Simulation summary

formula  symmetry  system  lab value  method  remark  calculated band gap [eV]
CuAl3In2Se8  P-4, no. 81  -  -  HSE  -  1.63
X2-yttrium oxyorthosilicate  -  ε_biax = +1% in the (001) plane  unstrained Y2SiO5 (C2/c): optical gap 6.69 eV (8 K)  r²SCANh  -  6.20
Mg3TaO4  Cmmm, no. 65  fixed Mg3VO4 cell  -  HSE  doubtful: a missing or small moment may come from starting with too little spin, or none  0.00
Cd4SnSe5  I4/mmm, no. 139  -0.75% [110] uniaxial strain  -  BEEF-vdW  -  0.00
C4H8N10O8  P-1, no. 2  4.5 GPa  -  TASK  -  3.00
Fe2Ni  Immm  +1% biaxial strain in the (010) plane  -  GGA-PBEsol  -  0.00
YGaN2  P3m1, no. 156  -  -  SCAN  -  1.70
Ca2CdO3  P-3m1  -  -  HSE  -  3.87
BaHfTa2O8  P-3m1, no. 164  -  -  DD-r²SCANH  -  7.55
ScB3N4  Amm2, no. 38  atomic ordering with Ima2 symmetry  -  GGA-PBEsol  doubtful: a label or description may not fit the structure that was computed  0.33
WV3P4  Pm, no. 6  -  -  HSE  -  0.00
SnTiSe2Te2  P3m1, no. 156  1.5 GPa  -  rMS-RPBEl  -  0.00
IrPt2Al4  C2/m, no. 12  -  -  r²SCAN  -  0.00
PtLi8  I4/mmm  -3.6% biaxial strain in the (001) plane  -  DFT-LDA  -  0.00
C12H10P2Te2  P1  -  -  r²SCAN+D3(BJ)-ATM+SOC  -  1.06
BTe3O3F15  P63/m, no. 176  -  -  evGW0@r²SCAN  -  9.67